| formula | symmetry | system | functional | remark | result | expt. |
|---|---|---|---|---|---|---|
| ordered Sc₀.₅Al₀.₅N | P4/mmm | - | LDA | - | ΔH_mix relative to ScN (Fm-3m) and AlN (Fm-3m) 182.7 meV atom⁻¹; Hill-averaged shear modulus GH 192.8 GPa; VRH-averaged elastic modulus E 457.5 GPa; ν (Hill average) 0.186; vL (polycrystal) 10.83 km s⁻¹; polycrystalline shear wave velocity 6.723 km s⁻¹ | - |
| WRuO4 | Cmmm | - | PBE | - | enthalpy of formation -1.50 eV/atom | - |
| ordered Hf₀.₅Ti₀.₅O₂ | P2₁ | (100) slab, 9.7-Å-thick slab | PBEsol | - | mean nearest-neighbour distance 1.946 Å; distance between the top and bottom atomic planes of the slab 9.079 Å; shortest interatomic distance 1.780 Å | - |
| 3R-CuAlO₂ | - | Zn(Cu), on 1 of 7 sublattice sites | PW91 | doubtful: it includes the strain energy of another functional's geometry | substitution energy 0.60 eV | - |
| MgCuAl2 | Cmcm | (001) surface, 10.6 Å film | r2SCAN | - | density of states within about 0.2 eV of the Fermi energy 0.421 states/eV per atom | - |
| alpha-Si3N4 | P31c | S substituting for N (site 4 of 4), 1 in 16 | rev-vdW-DF2 | doubtful: the moment doesn't fit the electron count, so bands are partly filled on this k-mesh | calculated largest energy gap near the Fermi level 4.008 eV; calculated energy gap between occupied and unoccupied states 0.000 eV | undoped Si3N4 (P31c): optical gap 5.6 eV (powder, diffuse reflectance edge) |
| pyrite-type CuS₂ | - | - | LDA | - | density of states within about 0.4 eV of the Fermi energy 0.492 states/eV per atom | - |
| SnPtS4 | C2/m | sheet, 2 layers | r2SCAN+D3(BJ) | - | conduction band minimum below the vacuum level 5.06 eV | - |
| ordered PbSi₁.₅Ge₂.₅ | I-4m2 | P(Ge) (site 1 of 3), 10% P doping | PBEsol | - | lattice constant a 4.102 Å; c-axis length 29.38 Å; ⟨d⟩ from the doped site to its 4 NNs 2.517 Å; relative change in volume per atom -0.689 % | - |
| Li4AlTaO6 | Amm2 | - | PBEsol | - | electron effective mass 1.38 m0 | - |
| WSeTe | R3m | sheet, 1 layer | MACE-MPA-0+D3(BJ) (machine-learned potential) | - | enthalpy of formation -0.20 eV/atom | - |
| B1 LaP | - | - | LDA+SOC | doubtful: it includes the strain energy of another functional's geometry | enthalpy of formation -1.55 eV/atom | formation enthalpy -72.2 kcal/mol (NaCl type) |
| MoB₄ | Immm | - | PBE | - | density of states within about 0.4 eV of the Fermi energy 0.106 states/eV per atom | - |
| ordered Si₀.₅Ge₀.₅C | P-4m2 | (100) slab, d_slab = 11.0 Å, hydrogen termination | HSE06@PBE | - | calculated minimum vertical band gap 2.892 eV | - |
| PdSe2 | Pa-3 | - | PBEsol | - | enthalpy of formation -0.30 eV/atom | - |
| SrSnF₄ | R-3m | O(F) (next to 3 Sn and 1 Sr), on 1 of 16 sublattice sites | AM05 | - | total spin moment per cell 1 μB; maximum site-projected spin moment 0.201 μB | - |
| PtCoSi₄ | R-3m | - | PBE | doubtful: it includes the strain energy of another functional's geometry | enthalpy of formation -0.42 eV/atom | - |
| wurtzite GaP | - | (10-10) slab, 16.8-Å-thick slab | PBE | - | specific surface energy 0.65 J/m^2 | GaP (F-43m): surface energy 2.6 J/m² (single crystal, (100) face, indentation bend fracture) |
| AuGaAl | - | (110) thin film, ~11 Å thick | r2SCAN+rVV10 | - | vacuum work function 4.70 eV | - |
| Al₂CS | R3m | (11-20) slab, 10.4-Å-thick slab | HSE06 | - | calculated minimum vertical band gap 1.746 eV | - |
| Ba₂Sr₂MoRuO₈ | Amm2 | - | r2SCAN | - | electron effective mass 0.69 m0 | - |
| CoC₂N₂S₂ | C2/m | V(N)[0], pure-element reservoirs, 28-atom supercell | r2SCAN+rVV10 | doubtful | formation energy 1.85 eV | - |
| 2H-SiC | P6₃mc | - | PW91 | - | calculated largest energy gap near the Fermi level 2.310 eV; calculated energy gap between occupied and unoccupied states 2.310 eV | band gap 3.2 eV (2H) |
| ZrO₂ | - | (100) thin film, approximately 9 Å thick, with Hf on the outermost Zr sites | HSE06@PBE | - | VBM depth below vacuum 6.34 eV | - |